MgCd₂Zn₂Te₅ (R3m) by PET-OMat-S (machine-learned potential) (remark: without LO-TO splitting) -> highest zone-center phonon frequency 262 cm-1
Zn₄Ag₃ (I4/mmm) by DFT (PBEsol) -> volume 15.0 Å³/atom
SnPb5S2Te4 (Cm) by HISS+SOC -> computed smallest direct gap 0.569 eV
BaSb₂Al₂O₇ (R32), +2.4% uniaxial strain along [11-20] by r2SCAN meta-GGA -> lattice constant c 23.89 Å, density 4.351 g/cm³, mean distance to the nearest neighbour 1.873 Å, shortest distance from Al to its first shell of neighbours 1.715 Å, longest distance from Al to its first shell of neighbours 1.775 Å, mean transverse strain -0.715 %
BeCdSe₂ (Pmc2₁) by DFT-LDA -> hole mass (harmonic mean over directions) 0.334 m_e
Li₂BaCaSb₂ (P3̄m1) by DFT (PBEsol) (remark: without LO-TO splitting) -> highest zone-center phonon frequency 369 cm-1
FePd₂Cu (P4/mmm), -1.5% uniaxial strain along [001] by HISS (remark: doubtful: it relaxed to a cell whose proportions differ from the given one's by over 8%) -> density of states within about 0.2 eV of the Fermi level 0.206 states/eV per atom, spin polarisation near the Fermi level -15.01 %, largest spin moment on one atom 3.636 μB, uniaxial stress, positive in tension 2.544 GPa
CoAl2 (I4/mmm) by rSCAN -> volume 12.5 Å³/atom
Ga₂Al₄N₅P (P3m1), +1.5% biaxial strain in the (11-20) plane by r2SCAN+rVV10 -> volume 12.2 Å³/atom
K₃Li₃P₂ (R3̄m) by r2SCAN meta-GGA -> static dielectric constant 14.3
Ag₅Cu (P4/mmm) by r2SCAN meta-GGA -> density 10.22 g/cm³, mean distance to the nearest neighbour 2.779 Å, lattice constant a 2.923 Å, lattice constant c 11.46 Å, mean distance from the Ag site to its 12 nearest neighbours 2.872 Å
ZnIn2SnSb4 (I-42m) by MGGAC (remark: doubtful) -> mean electron effective mass 0.18 m_e
Mg₃Hg₂Se₃Te₂ (Cm) by r2SCAN meta-GGA -> formation energy -0.87 eV/atom
B5N3PAs (Imm2), +4.5% biaxial strain in the (100) plane by r2SCAN meta-GGA -> lowest optical phonon at the zone centre (negative if imaginary) 123.6 cm⁻¹
Pd₃Pt₂AuIn₆ (Immm) by DFT-LDA -> computed band gap 0.00 eV
FeGa (Pm-3m) by mTASK -> net magnetic moment 1.25 μB/atom
MoFeCoPb (F4̄3m), on the lattice of CrFeCoPb by PBEsol+DMFT -> largest lasting moment of a d shell in the paramagnet 1.536 μB, largest instantaneous moment of a d shell 2.124 μB
TaMoRu₃Co₃ (P4mm) by HSE06 hybrid DFT -> density of states within about 0.2 eV of the Fermi level 0.379 states/eV per atom
Zr2TiAg (P4/mmm) by PET-MAD-S 1.6 (machine-learned potential) (remark: doubtful: it relaxed to a cell whose proportions differ from the given one's by over 8%) -> shear modulus (Hill average) 29.33 GPa, Young's modulus (Hill average) 79.85 GPa, elastic constant C11 126.4 GPa, elastic constant C12 72.93 GPa, elastic constant C13 89.84 GPa, elastic constant C33 104.3 GPa
CdO (P63/mmc) by HSE06 hybrid DFT -> volume 15.5 Å³/atom; vs observed: CdO (Fm-3m): volume = 12.94 Å³/atom (diffraction)
MgCdZnO3 (P-3m1), -3% uniaxial strain along [0001], other dimensions held by DFT (PBEsol) -> lowest optical phonon at the zone centre (negative if imaginary) 64.61 cm⁻¹
La₄InAgS₈ (F4̄3m) by revTPSS (remark: doubtful: it includes the strain energy of another functional's geometry) -> energy of mixing from La5AgS8 and In5AgS8 in the F-43m structure 21.08 meV/atom
SrMgSi (Pnma) by DFT-LDA -> volume 23.8 Å³/atom
Cu₂AuIn (P4/mmm) by MACE-MPA-0 (machine-learned potential) -> volume 15.9 Å³/atom
orthorhombic FeSe₂ by r2SCAN meta-GGA -> lattice constant a 4.782 Å, lattice constant b 5.759 Å, lattice constant c 3.583 Å, density 7.197 g/cm³, mean distance to the nearest neighbour 2.361 Å, shortest distance from Se to its first shell of neighbours 2.361 Å; vs observed: a = 4.8, b = 5.782, c = 3.583 Å (diffraction, on the paper's own axes), density = 7.134 g/cm³ (300 K)
Cs2RbMg3H9 (R-3m), -1% uniaxial strain along [11-20] by HSE06 hybrid DFT -> computed band gap 3.82 eV
MnCo2Ge (Fm-3m), at 2.5 GPa by HSE06 hybrid DFT -> volume 11.5 Å³/atom
Sn5S4Se (I4/mmm) by DFT-LDA (remark: doubtful: it includes the strain energy of another functional's geometry) -> formation energy -0.51 eV/atom
wurtzite MgTe (P63mc) by r2SCAN meta-GGA -> volume 33.7 Å³/atom; vs observed: volume = 32.42 Å³/atom (diffraction)
CoSnO₃ (R3̄) by DFT-LDA -> computed band gap 0.00 eV
CsRb2KS2 (P-4m2) by BLYP -> elastic constant C44 4.42 GPa, highest zone-centre vibration of the computed cell 163.6 cm⁻¹, Poisson's ratio (Hill average) 0.306, longitudinal speed of sound in a polycrystal 2.890 km/s, transverse speed of sound in a polycrystal 1.527 km/s, elastic Debye temperature 145.4 K
KDyTe₂ (R3̄m) by DFT (PBEsol) -> longitudinal speed of sound in a polycrystal 2.986 km/s, transverse speed of sound in a polycrystal 1.682 km/s, elastic Debye temperature 171.3 K